Calculated properties

HSE06@PBE predicts that a film, in (111) orientation, of CdF2 (thickness of about 10 Å, with substitution of the outermost F by Cl) has an E_vac − E_CBM of 5.03 eV. revPBE+D3(BJ) predicts that a free-standing 2D crystal of Ga6Te5Se (remark: doubtful) has an E_vac − E_CBM of 3.43 eV. optB88-vdW predicts that a free-standing 2D crystal of MoO2 has an E_vac − E_CBM of 6.28 eV. rev-vdW-DF2 gives a free-standing 2D crystal of monoclinic W2S3Se (Cm) (layer number N = 1) (remark: doubtful) an E_vac − E_CBM of 3.75 eV. PBE predicts that cubic InAs(001) (Pa-3) (film thickness 7.5 Å) (remark: doubtful: the cells may differ in a second way, such as a distortion that only some of them made, so their differences needn't come from the stated change) has an E_vac − E_CBM of 4.07 eV. In experiments on InAs (cubic, F-43m), the electron affinity is 4.9 eV. PBEsol+D3(BJ) gives hexagonal KSr2AsI2(11-20) (P-6m2) (film thickness 4.5 Å) an E_vac − E_CBM of 1.58 eV. PBE+D3(BJ) predicts that a film, in (10-10) orientation, of ZnS (thickness of about 13 Å, with substitution of the outermost S by Te) has an E_vac − E_CBM of 3.69 eV. PBE gives monoclinic TaVO5(010) (P21/m) (film thickness 5.6 Å) an E_vac − E_CBM of 4.85 eV. PBE+U predicts that monoclinic Ca3MnO4(010) (C2/m) (film thickness 8.3 Å) has an E_vac − E_CBM of 0.85 eV. PBE+D3(BJ) predicts that the (0001) surface of beta-Si3N4 (P63/m) (7.3 Å film) has an E_vac − E_CBM of 3.88 eV. Experimentally, Si3N4 (amorphous) has an electron affinity of 2.1 eV. PBEsol predicts that Si-III(110) (4.7 Å film with H-terminated surfaces) has an E_vac − E_CBM of 3.04 eV. PBEsol gives rhombohedral InGaN2(11-20) (R3m) (film thickness 5.0 Å) an E_vac − E_CBM of 4.59 eV. PBE predicts that trigonal SnSi2(11-20) (P3m1) (8.2 Å film with H-terminated surfaces) has an E_vac − E_CBM of 3.35 eV. PBE+D4 predicts that a (110)-oriented surface of diaspore (HAlO2) (Pnma) (film thickness 5.5 Å) (remark: doubtful: the cells may differ in a second way, such as a distortion that only some of them made, so their differences needn't come from the stated change) has an E_vac − E_CBM of 3.50 eV. PBE+D3(BJ) gives a free-standing 2D crystal of monoclinic In5GaTe2Se4 (Cm) (2-layer) (remark: doubtful) an E_vac − E_CBM of 4.70 eV. r2SCAN+rVV10 gives a free-standing 2D crystal of rhombohedral Bi2Te3 (R-3m) (2-layer) an E_vac − E_CBM of 4.37 eV. In experiments on Bi2Te3 (R-3m), the electron affinity is 5.2 eV. HSE06 predicts that a free-standing 2D crystal of monoclinic WMoS4 (C2/m) (2-layer) has an E_vac − E_CBM of 3.91 eV. WC predicts that rhombohedral K2ClI(11-20) (R-3m) (film thickness 9.1 Å) has an E_vac − E_CBM of 1.03 eV. r2SCAN gives a free-standing 2D crystal of monoclinic GeSn2S3Se3 (Cm) (layer number N = 1) (remark: doubtful) an E_vac − E_CBM of 5.32 eV. PBE gives a film, in (110) orientation, of HfVO4 (thickness ≈ 7 Å, indexed as {100} in the underlying tetragonal cell) an E_vac − E_CBM of 4.68 eV. HSE06@PBE predicts that rhombohedral CdZnTe2(11-20) (R3m) (film thickness 4.5 Å) has an E_vac − E_CBM of 3.11 eV. PBEsol+D3 gives α-Sn(111) (11.3 Å film with H-terminated surfaces) an E_vac − E_CBM of 4.30 eV. PBE gives the (11-20) surface of HgInAlO4 (R3m) (8.4 Å film) an E_vac − E_CBM of 5.11 eV. PBEsol predicts that monoclinic MgSnO3(001) (C2/m) (film thickness 18.1 Å) has an E_vac − E_CBM of 5.15 eV. PBEsol gives the (10-10) surface of wurtzite CdS (P63mc) (14.3 Å film) an E_vac − E_CBM of 4.60 eV. As measured, CdS (P63mc) has an electron affinity of 4.8 eV (single crystal, photoemission). PBEsol gives wurtzite MgTe(10-10) (film thickness 7.9 Å) an E_vac − E_CBM of 3.41 eV. HSEsol predicts that orthorhombic Sr2Si(010) (Pnma) (film thickness 10.3 Å) has an E_vac − E_CBM of 2.33 eV. HSE06@PBE gives monoclinic HfZrO4(001) (P21) (film thickness 10.6 Å) an E_vac − E_CBM of 1.34 eV. PBE+D3(BJ) gives a free-standing 2D crystal of monoclinic PbCdI4 (P2/m) (layer number N = 1) an E_vac − E_CBM of 3.83 eV. PBE gives a free-standing 2D crystal of Hf2PS2Cl (remark: doubtful) an E_vac − E_CBM of 5.11 eV. vdW-DF2 predicts that a free-standing 2D crystal of monoclinic WMoTe4 (Cm) (4-layer) (remark: doubtful) has an E_vac − E_CBM of 4.19 eV. HSE06 predicts that a free-standing 2D crystal of rhombohedral TiSn2S3Se3 (R3) (2-layer) (remark: doubtful) has an E_vac − E_CBM of 5.87 eV.